Calculated properties

## orthorhombic YFeNi2Pt2 (space group Amm2, No. 38)
GGA-PBEsol results
V/N: 15.1 Å³ per atom

## orthorhombic Ni3Sn (space group Pmmn, No. 59)
GGA-PBE results
V/N: 13.0 Å³ per atom
lab value: Ni3Sn (Fm-3m): volume = 13.37 Å³/atom (diffraction)

## rhombohedral Hg2PBr (space group R3m, No. 160)
DFT-LDA results
V/N: 27.7 Å³ per atom

## monoclinic scandium orthoaluminate (space group C2/m, No. 12)
rigid-ion Morse (force field) results
V/N: 10.4 Å³ per atom
lab value: ScAlO3 (Pnma): volume = 9.30 Å³/atom (293 K, diffraction)

## tetragonal TiAu4 (space group I4/m, No. 87)
SevenNet-0 (machine-learned potential) results
V/N: 17.5 Å³ per atom

## monoclinic LaYGeI2 (space group P2/m, No. 10)
r²SCAN+rVV10 results
V/N: 35.0 Å³ per atom

## NbW6 (space group Fmmm)
PET-MAD-S 1.6 (machine-learned potential) results
V/N: 16.2 Å³ per atom

## Sn3Ge4Si3 (space group Cm)
MACE-MPA-0 (machine-learned potential) results
V/N: 25.6 Å³ per atom

## rhombohedral SnSiS3 (space group R3c, No. 161)
PET-OMAD-S (machine-learned potential) results
V/N: 25.8 Å³ per atom

## tetragonal NbCrC (space group P4/nmm, No. 129)
GGA-PBEsol results
V/N: 11.3 Å³ per atom

## β-disodium disulfide (space group P63/mmc, No. 194)
PET-MAD-S 1.6+D3(BJ) (machine-learned potential) results
V/N: 21.2 Å³ per atom
lab value: NaS (R-3m): volume = 26.23 Å³/atom (diffraction)

## NbC (space group F-43m)
PET-OMat-S (machine-learned potential) results
V/N: 14.4 Å³ per atom
lab value: NbC (Fm-3m): volume = 11.16 Å³/atom (diffraction)